With r2SCAN+rVV10, we obtain for Pca2₁ Hf0.5Zr0.5O2 with La on 3.12% and Ta on 3.12% of the cation sites (0 GPa, Hf15Zr15LaTaO64 quasirandom supercell, single configuration) (remark: not checked against measurements) an a-axis lattice parameter of 5.263 Å, a unit-cell parameter b of 5.058 Å and a lattice constant c of 5.080 Å.

Measurements on Hf3Si2 (P4/mbm) find a = 7 Å (U3Si2 type). With r2SCAN meta-GGA, we obtain for Hf3Si2 (P4/mbm, No. 127) an a-axis length of 7.001 Å and a lattice parameter c of 3.659 Å.

Measurements on AlLuB4 (Cmmm) find a = 7.289, b = 9.286, c = 3.504 Å (298 K, diffraction, on the paper's own axes). With r2SCAN meta-GGA, we obtain for β-AlLuB4 (c < a < b setting) an a-axis length of 7.264 Å, a b-axis lattice constant of 9.249 Å and a lattice parameter c of 3.488 Å.

With r2SCAN meta-GGA, we obtain for wurtzite AlN doped with 33.3% Gd on the cation sites ((0001) layer biaxially strained by +3%, one Al32Gd16N48 quasirandom cell, no configurational averaging) (remark: not checked against measurements) an a-axis lattice parameter of 3.457 Å and a lattice constant c of 5.096 Å.